DFT results

DFT (PBEsol) predicts that CuZnO2 (P3m1) has an atomic volume of 11.5 Å3/atom.
DFT (LDA) gives ZnGaAl (P4mm) an atomic volume of 16.4 Å3/atom.
PET-OMAD-S (machine-learned potential) gives spinel Se<sub>4</sub>Y<sub>2</sub>Zn an atomic volume of 26.1 Å3/atom.
DFT (PBEsol) predicts that BFe<sub>2</sub> (I4/mcm) has an atomic volume of 8.6 Å3/atom. Experiment gives it a volume of 9.24 Å³/atom (diffraction).
DFT (LDA) gives CuCl2 (Fm-3m) an atomic volume of 17.8 Å3/atom. Experiment gives CuCl2 (C2/m) a volume of 21.92 Å³/atom (diffraction).
PBE+D3(BJ) gives HfSSe<sub>3</sub>Ti (P3m1) an atomic volume of 21.8 Å3/atom.
PBE+rVV10L gives 3C-CSi (F-43m) an atomic volume of 10.5 Å3/atom. As measured, it has a volume of 10.35 Å³/atom (diffraction).
PBEsol+D4 predicts that trigonal Te (P3121) (-3% uniaxial strain along [1-100]) has an atomic volume of 30.5 Å3/atom. Experiment gives unstrained Te (P3121) a volume of 33.94 Å³/atom (diffraction).
SCAN predicts that CoNiCu (I4mm) has an atomic volume of 10.7 Å3/atom.
DFT (PBEsol) gives ilmenite-type O<sub>3</sub>SnZn an atomic volume of 11.5 Å3/atom.
PET-OMat-S (machine-learned potential) predicts that La<sub>2</sub>O<sub>9</sub>Ti<sub>3</sub>Y (P-3m1) (at a pressure of 2 GPa) has an atomic volume of 12.1 Å3/atom.
DFT (PBE) predicts that Al<sub>2</sub>Ir (P4/mmm) has an atomic volume of 17.3 Å3/atom.